BiSbTe₃ (space group C2/m) by PBE+D3(BJ) => mean atomic volume 32.4 Å³ per atom
NbVAsP (space group Imm2) by PBE => mean atomic volume 15.7 Å³ per atom
monoclinic zinc tungstate by PET-OMat-S (machine-learned potential) => mean atomic volume 11.6 Å³ per atom [lab value: volume 11.03 Å³/atom (diffraction)]
YCd₄SbO₄ (space group P4/mmm) by PBE => mean atomic volume 18.5 Å³ per atom